vdW-DF-cx run on ScSi₂TaO₈ [I4̄m2, tetragonal], neutral silicon-site vacancy (VSi) (site 1 of 2), simulation box of 36 atoms finished: calculated largest spacing between adjacent energy levels near the Fermi level = 1.957 eV, calculated HOMO-LUMO gap = 1.957 eV
HSE06 run on ordered Sn₀.₅Ge₀.₂₅Si₀.₂₅ [R3m, rhombohedral], neutral silicon on the germanium site (SiGe), simulation box of 28 atoms finished: calculated largest spacing between adjacent energy levels near the Fermi level = 0.439 eV, calculated HOMO-LUMO gap = 0.439 eV
PBE0@PBE run on Li₁₆Nb₂N₈O [R3̄, rhombohedral] finished: calculated largest spacing between adjacent energy levels near the Fermi level = 5.204 eV, calculated HOMO-LUMO gap = 5.204 eV
r2SCAN+rVV10 run on GeSb2Te4 [R3m], Bi substituting for Sb (site 2 of 2), 1 in 8 finished: calculated largest spacing between adjacent energy levels near the Fermi level = 0.290 eV, calculated HOMO-LUMO gap = 0.290 eV
HSE06@PBE run on rock-salt calcium monosulfide [Fm3̄m, cubic] finished: calculated largest spacing between adjacent energy levels near the Fermi level = 3.499 eV, calculated HOMO-LUMO gap = 3.499 eV; vs measured: band gap = 4.43 eV (roughly, an indirect gap between Γ and X, at an unstated temperature)
HSE06@PBE run on InGaO3 [R-3], neutral O vacancy, 40-atom cell finished: calculated largest spacing between adjacent energy levels near the Fermi level = 1.906 eV, calculated HOMO-LUMO gap = 1.906 eV; vs measured: undoped InGaO3 (β-Ga2O3 type, C2/m): band gap = 3.3 eV (approximate)
HSE06@PBE run on InGaPAs [Pmm2, orthorhombic], in-plane biaxial strain of -1%, (100)-oriented, i.e. {100} in the tetragonal setting finished: calculated largest spacing between adjacent energy levels near the Fermi level = 0.875 eV, calculated HOMO-LUMO gap = 0.875 eV
RPBE run on InAlPAs [R3m], Ge substituting for P, under +3% of biaxial strain in the (0001) plane (on the ordered crystal's own axes), 1 in 7 finished: calculated largest spacing between adjacent energy levels near the Fermi level = 0.923 eV, calculated HOMO-LUMO gap = 0.000 eV
optB88-vdW run on alpha-germanium(II) telluride, bismuth substitutional on tellurium (BiTe), doped at 1 in 16, biaxially strained by +1% in the (0001) plane finished: calculated largest spacing between adjacent energy levels near the Fermi level = 0.297 eV, calculated HOMO-LUMO gap = 0.000 eV; vs measured: undoped GeTe (R3m): optical gap = 0.8 eV (crystalline, approximate absorption edge, probably Burstein-shifted above the true gap)
HSE06@PBE run on ordered Si₀.₅Sn₀.₅ [Cm, monoclinic], germanium substitutional on silicon (GeSi) (site 5 of 5), substituted fraction x = 1/15 finished: calculated largest spacing between adjacent energy levels near the Fermi level = 0.911 eV, calculated HOMO-LUMO gap = 0.911 eV
mBJ run on sillimanite (Al₂SiO₅) finished: calculated largest spacing between adjacent energy levels near the Fermi level = 7.267 eV, calculated HOMO-LUMO gap = 7.267 eV; vs measured: band gap = 9.1 eV (single crystal, XPS valence edge plus core-level electron energy loss onset)
optB88-vdW run on Mo4SeS7 [Cm] finished: calculated largest spacing between adjacent energy levels near the Fermi level = 0.732 eV, calculated HOMO-LUMO gap = 0.732 eV
HSE06 run on ordered AlAs₀.₅Sb₀.₅ [P3m1, trigonal] finished: calculated largest spacing between adjacent energy levels near the Fermi level = 1.127 eV, calculated HOMO-LUMO gap = 1.127 eV
HSEsol run on bismuth(V) fluoride [I4/m, tetragonal] (remark: doubtful) finished: calculated largest spacing between adjacent energy levels near the Fermi level = 3.885 eV
PBE run on Ba₂SrTi₃O₉ [Amm2, orthorhombic], neutral titanium-site vacancy (VTi) (site 1 of 3), simulation box of 30 atoms finished: calculated largest spacing between adjacent energy levels near the Fermi level = 2.421 eV, calculated HOMO-LUMO gap = 0.000 eV
PBE+D3(BJ) run on Sr₃CdF₈ [Pm3̄m, cubic], mercury substitutional on cadmium (HgCd), substituted fraction x = 1/4 finished: calculated largest spacing between adjacent energy levels near the Fermi level = 3.790 eV, calculated HOMO-LUMO gap = 3.790 eV
PBE0 run on RbCl [Cmmm], under -1.2% of biaxial strain in the (110) plane finished: calculated largest spacing between adjacent energy levels near the Fermi level = 7.307 eV, calculated HOMO-LUMO gap = 7.307 eV; vs measured: unstrained RbCl (NaCl type, Fm-3m): band gap = 8.2 eV
r2SCAN run on Na₂PS₃ [C2/m, monoclinic], calcium substitutional on sodium (CaNa) (site 2 of 2), substituted fraction x = 1/12 finished: calculated largest spacing between adjacent energy levels near the Fermi level = 2.674 eV, calculated HOMO-LUMO gap = 0.000 eV
LDA run on ordered Zr₀.₅Hf₀.₅O₂ [P4̄m2, tetragonal], yttrium substitutional on zirconium (YZr), with 25% yttrium finished: calculated largest spacing between adjacent energy levels near the Fermi level = 4.259 eV, calculated HOMO-LUMO gap = 0.000 eV
HSE06@PBE run on Cd₂ZnTe₃ [P3m1, trigonal], neutral tellurium-site vacancy (VTe) (next to 4 Cd), simulation box of 24 atoms finished: calculated largest spacing between adjacent energy levels near the Fermi level = 1.463 eV, calculated HOMO-LUMO gap = 1.463 eV
r2SCAN run on bismuth antimonate [Cmmm, orthorhombic], neutral oxygen-site vacancy (VO) (2-fold site), simulation box of 24 atoms finished: calculated largest spacing between adjacent energy levels near the Fermi level = 1.869 eV, calculated HOMO-LUMO gap = 1.869 eV
LDA run on silicon(IV) oxide [C2, monoclinic], silver substitutional on silicon (AgSi) (site 2 of 3), substituted fraction x = 1/8 finished: calculated largest spacing between adjacent energy levels near the Fermi level = 3.331 eV, calculated HOMO-LUMO gap = 0.080 eV; vs measured: undoped SiO2 (phase not stated): band gap = 9.0 eV (300 K)
HSEsol run on Cd₄SSe₂Te [P3m1, trigonal] finished: calculated largest spacing between adjacent energy levels near the Fermi level = 0.729 eV, calculated HOMO-LUMO gap = 0.729 eV
HSE06@PBE run on Pb₂TeO₅ [C2/c, monoclinic], neutral oxygen-site vacancy (VO) (site 2 of 3), simulation box of 32 atoms finished: calculated largest spacing between adjacent energy levels near the Fermi level = 3.113 eV, calculated HOMO-LUMO gap = 3.113 eV
PBEsol run on Zn₂SnGeO₆ [R3, rhombohedral], neutral zinc on the germanium site (ZnGe), simulation box of 40 atoms finished: calculated largest spacing between adjacent energy levels near the Fermi level = 1.432 eV, calculated HOMO-LUMO gap = 0.000 eV
LDA run on γ-gallium monoselenide [R3m, rhombohedral], neutral selenium on the gallium site (SeGa) (site 2 of 2), simulation box of 28 atoms finished: calculated largest spacing between adjacent energy levels near the Fermi level = 0.530 eV, calculated HOMO-LUMO gap = 0.000 eV; vs measured: undoped GaSe (R3m): band gap = 2.0 eV
HSE06@PBE run on ordered Mo₀.₇₅W₀.₂₅S₂ [Imm2, orthorhombic], neutral sulfur-site vacancy (VS) (site 4 of 4), simulation box of 24 atoms finished: calculated largest spacing between adjacent energy levels near the Fermi level = 0.908 eV, calculated HOMO-LUMO gap = 0.908 eV
PBE0 run on In₂AlN₃ [P3m1, trigonal] finished: calculated largest spacing between adjacent energy levels near the Fermi level = 2.098 eV, calculated HOMO-LUMO gap = 2.098 eV
RPBE run on GeSi₂ [Cm, monoclinic] finished: calculated largest spacing between adjacent energy levels near the Fermi level = 0.572 eV, calculated HOMO-LUMO gap = 0.572 eV
BLYP run on LuTlSe₂ [R3̄m, rhombohedral], phosphorus substitutional on selenium (PSe), with 25% phosphorus finished: calculated largest spacing between adjacent energy levels near the Fermi level = 0.408 eV, calculated HOMO-LUMO gap = 0.000 eV
PBEsol run on Cd6SSe5 [R3], neutral S-on-Se antisite (site 2 of 3), 24-atom cell finished: calculated largest spacing between adjacent energy levels near the Fermi level = 0.603 eV, calculated HOMO-LUMO gap = 0.603 eV
LDA run on vanadium(IV) fluoride, 2D sheet finished: calculated largest spacing between adjacent energy levels near the Fermi level = 2.845 eV, calculated HOMO-LUMO gap = 0.261 eV